Formula	Space group	Case	Method	Remark	Result	experiment
PbPdPt2O6	Cmmm	-	LDA	-	E_f -1.0 eV atom⁻¹	-
Zr2Ti2IrCu	P4/mmm	-	PET-MAD-S 1.6 (machine-learned potential)	-	E_f -0.4 eV atom⁻¹	-
WNi2	I4/mmm	on the lattice of NbNi2	MS-PBEl	-	calculated bandgap energy 0.0 eV	-
Y2InGaAl3P7	Cm	-	PET-OMat-S+D3(BJ) (machine-learned potential)	-	atomic volume 23 Å³ per atom	-
Hf2TaS5Te	P3m1	+1.6% biaxial strain in the (0001) plane	r²SCAN+D3(BJ)	-	lattice parameter along the a axis 3.636 Å; lattice constant c 18.07 Å; ρ 6.630 g/cm3; average nearest-neighbour interatomic distance 2.562 Å; smallest first-neighbour distance of sulfur 2.502 Å; maximum distance from S to its first-shell neighbors 2.544 Å	-
In4Se3S2	C2/m	-	r²SCAN	-	atomic volume 25 Å³ per atom	-
Cs2InH4F	P4/mmm	-	RS-DDH	-	calculated bandgap energy 3.2 eV	-
HfNiSi2	Pmn2_1	on the lattice of NiPtSi2	BEEF-vdW	-	electronic DOS in a window of about ±0.2 eV centered on the Fermi energy 0.316 states/eV per atom	-
Cd2WNbN4	P-6m2	-	AM05	-	calculated bandgap energy 0.0 eV	-
WTaMoCo5	Cm	on the lattice of WTaMoRu5	PBEsol	-	net spin moment 0.1 μB per atom	-
NiSe2	Pbca	on the lattice of PdSe2	PBEsol	-	elastic-constant Debye temperature TD 196.0 K	unstrained NiSe2 (Pa-3): Debye temperature = 297 K (calorimetric)
As2S7	P-1	-	SG4	-	calculated direct band gap 1.248 eV	-
Bi2InS4Cl	C2/m	-	optB88-vdW	doubtful: it includes the strain energy of another functional's geometry	E_f -0.7 eV atom⁻¹	-
Pb2Ti4O9F2	C2/m	+1% biaxial strain in the (010) plane	PBE0	-	calculated bandgap energy 4.5 eV	unstrained Pb2Ti4O9F2 (C2/m): band gap = 3.0 eV (powder, UV-visible diffuse reflectance)
CsAuTe	Cmcm	-	PBEsol	-	E_f -0.6 eV atom⁻¹	-
GaS	R-3m	+1% biaxial strain in the (10-10) plane	MN12-SX	-	calculated bandgap energy 2.6 eV	GaS (3-layer polytype, R-3m): band gap = 2.55 eV (film, room-temperature photoluminescence)
GeBi2Te4	R-3m	+1% biaxial strain in the (10-10) plane	TASK	-	electron effective mass m* 0.29 mₑ	-
TaCoSe5	Cmcm	-	r²SCAN	-	electronic DOS in a window of about ±0.4 eV centered on the Fermi energy 0.567 states/eV per atom	-
ZrMoSi2C4	P3m1	P3m1 order with 10% unlike pairs	r²SCAN	-	atomic volume 12 Å³ per atom	-
Ga4P3Bi	I-42m	-	GFN1-xTB (tight binding)	-	GH 28.60 GPa; Young's modulus E in the Hill approximation 73.53 GPa; elastic stiffness c11 84.58 GPa; elastic stiffness c12 43.52 GPa; elastic stiffness c13 43.42 GPa; elastic stiffness c33 84.37 GPa	-
Hf2TaMn3	R-3m	-	SCAN	-	net spin moment 0.7 μB per atom	-
CsAgCdSe2	I-4m2	-	PBEsol	-	atomic volume 28 Å³ per atom	-
TlGeTe3	P2_1/m	-	r²SCAN	-	calculated bandgap energy 0.0 eV	-
NbCr3Al2C2	P3m1	-3% biaxial strain in the (0001) plane	rMS-RPBEl	doubtful: the average over energy may be far from the value at the Fermi level itself, and can even change the other way	electronic DOS in a window of about ±0.2 eV centered on the Fermi energy 0.615 states/eV per atom	-
CaSc2SiO6	Cc	-	PBEsol	-	electron effective mass m* 2.88 mₑ	-
CuAgAl2S3Te	Cm	-	PBEsol	-	electron effective mass m* 0.20 mₑ	-
CoNi3	P-6m2	+1.5% biaxial strain in the (0001) plane	MEAM (force field)	-	atomic volume 11 Å³ per atom	-
C20H17N3O3	P1	-	mTASK	-	calculated bandgap energy 3.8 eV	-
CaPdPO6	P312	-3.6% biaxial strain in the (0001) plane	PBEsol	-	E_strain 33.51 meV/atom; average in-plane stress (tensile positive) -13.48 GPa	-
KAuPSe3	C2/m	+1.2% uniaxial strain along [100]	PBEsol	-	calculated direct band gap 0.855 eV	unstrained KAuPSe3 (C2/m): band gap = 1.93 eV (powder, 295 K, diffuse reflectance absorption edge)
Ca3Ag2Sn	P4/mmm	-	HSE06	-	calculated bandgap energy 0.0 eV	-
SnPt2Se6	C2/m	+0.5% uniaxial strain along [010]	rev-vdW-DF2	-	E_strain 0.197 meV/atom; uniaxial stress (tension positive) 0.559 GPa	-